According to CHGNet 0.3.0+D3(BJ) (machine-learned potential), H3ISi (Pmn21) (at 1.5 GPa) has a V/N of 15.0 Å³ per atom. As measured, H3ISi (P21/c) at ambient pressure has a volume of 19.59 Å³/atom (diffraction). At the HSE06 level, Cu2Rh (P-62m) shows a magnetization M of 0.25 μB per atom. At the PBEsol level, AgBa2Cu3O4 (C2/m) (-1% axial strain in the [010] direction) shows a strain-induced change in total energy of 0.432 meV/atom and a uniaxial normal stress (compression negative) of -0.845 GPa. At the optPBE-vdW level, ordered YTe0.75Se1.25 (Fmm2) shows a V/N of 25.9 Å³ per atom. At the HSE06 level, Ag2S5Sr2Th (C2/m) shows a computed VBM–CBM gap of 2.10 eV. According to r2SCAN+rVV10, GeSb2Se4 (R-3m) (-1.5% axial strain in the [0001] direction) has a V/N of 25.4 Å³ per atom. According to M08-SO, delafossite AgInO2 (R-3m) (+1.6% biaxial strain in the (11-20) plane, other dimensions held) (remark: doubtful: the step to a band edge, which was taken from another method's bands, may not hold here) has a computed VBM–CBM gap of 4.30 eV. Experimentally, AgInO2 (R-3m) has an optical gap of 2.1 eV (from a Tauc plot, at an unstated temperature, by diffuse reflectance, on a powder). According to HSE06, PdZn5 (P-62m) (remark: without LO-TO splitting) has a highest optical phonon frequency at Γ of 211 cm^-1. At the PBEsol level, NO2SrV (P4mm) shows a computed VBM–CBM gap of 0.83 eV. At the PET-OMAD-S (machine-learned potential) level, CNZr4 (Cmmm) shows an arithmetic mean of the Voigt and Reuss shear moduli of 72.31 GPa, a modulus of elasticity (Hill average) of 188.7 GPa, an isotropic Poisson ratio (VRH) of 0.305, a longitudinal wave speed c_L in a polycrystal of 6.193 km/s, a S-wave velocity of the polycrystalline material of 3.281 km/s and a Debye temperature Θ_D from the average sound velocity of 432.3 K. At the WC level, Al3Hf2Ti2 (P6/mmm) shows an average DOS within approximately ±0.4 eV of the Fermi level of 0.601 states/eV per atom. At the PET-OMAD-S+D3(BJ) (machine-learned potential) level, CaO2Tl2 (R-3m) (remark: without LO-TO splitting) shows a highest optical phonon frequency at Γ of 450 cm^-1. At the PBEsol level, ordered Cs0.5K0.5CdP (P-3m1) (remark: without LO-TO splitting) shows a highest optical phonon frequency at Γ of 275 cm^-1. According to PET-OMat-S (machine-learned potential), InNb2 (I4/mmm) has a V/N of 19.6 Å³ per atom. According to SevenNet-0+D3(BJ) (machine-learned potential), F2O6P2Te (P-3) has an E_form of -1.98 eV/atom. According to HLE17, Ag2Au (I4/mmm) has a computed VBM–CBM gap of 0.00 eV. At the HSE06 level, CuGa2Pd (Fm-3m) shows an average DOS within approximately ±0.2 eV of the Fermi level of 0.164 states/eV per atom and a mean Fermi velocity ⟨v_F⟩ of 14.72 10⁵ m/s. At the MACE-MPA-0 (machine-learned potential) level, AgNi2Zn (P4/mmm) (remark: doubtful: it relaxed to a cell whose proportions differ from the given one's by over 8%; without LO-TO splitting) shows a highest optical phonon frequency at Γ of 214 cm^-1. At the SOGGA level, ordered Mg0.5Zn0.5S0.75Se0.25 (P3m1) (+2% axial strain in the [11-20] direction) shows a computed VBM–CBM gap of 1.70 eV. According to PET-OMat-S (machine-learned potential), Hf3PtZn2 (P-3m1) has a minimum optical phonon frequency ω_min at the Γ point (imaginary modes negative) of 32.96 cm^-1. At the PBEsol level, KRb3Pt2H4 (P-4m2) (-2.4% uniaxial strain along [100]) shows a strain-induced change in total energy of 1.337 meV/atom and a uniaxial normal stress (compression negative) of -0.704 GPa. According to optB88-vdW, AgCaClSe (R-3m) ((0001) in-plane biaxial strain of +3%) has a V/N of 24.3 Å³ per atom. At the r2SCAN level, Mg3S2Se4Zn3 (Cm) shows a total (electronic + ionic) dielectric constant of 7.9. At the r2SCAN level, BaGeP2 (I-42d) shows a crystallographic density D_x of 4.351 g/cm3, a mean nearest-neighbour distance of 2.563 Å, an a-axis lattice constant of 7.211 Å, a cell length c of 7.984 Å and a mean bond length between the Ba site and its 4 nearest neighbours of 3.241 Å. At the r2SCAN+D4 level, ordered In0.5Ga0.5P0.25As0.75 (R3m) shows a V/N of 24.7 Å³ per atom. At the MS-PBEl level, BaFe2PAs (I4mm) (+1.5% uniaxial strain along [100]) shows a V/N of 18.7 Å³ per atom. According to PBEsol, ordered SiSe1.5S0.5 (C2) has an electron effective mass of 0.48 m₀. At the SevenNet-0 (machine-learned potential) level, Ca2GeO4 (Pbam) shows an arithmetic mean of the Voigt and Reuss shear moduli of 63.33 GPa, a modulus of elasticity (Hill average) of 162.6 GPa, an isotropic Poisson ratio (VRH) of 0.284, a longitudinal wave speed c_L in a polycrystal of 7.076 km/s, a S-wave velocity of the polycrystalline material of 3.887 km/s and a Debye temperature Θ_D from the average sound velocity of 559.3 K. According to PBEsol, SrCO3 (R3m) (-0.75% uniaxial strain along [0001]) has a strain-induced change in total energy of 0.142 meV/atom and a uniaxial normal stress (compression negative) of -0.322 GPa. According to PBEsol, Al3As2P (I-4m2) (at 1 GPa) has a minimum optical phonon frequency ω_min at the Γ point (imaginary modes negative) of 86.76 cm^-1, a directionally averaged lattice thermal conductivity κ_L at 300 K of 44.84 W m-1 K-1, a lattice thermal conductivity perpendicular to the c axis at 300 K of 48.55 W m-1 K-1 and an average κ_L at 300 K (isotopically pure) of 44.84 W m-1 K-1. At the PBEsol level, AlCo2NiPtSi (I212121) ((100) in-plane biaxial strain of -1%) shows a minimum optical phonon frequency ω_min at the Γ point (imaginary modes negative) of 86.95 cm^-1. According to HSE12, CoLaY (Immm) has an average DOS within approximately ±0.2 eV of the Fermi level of 0.517 states/eV per atom.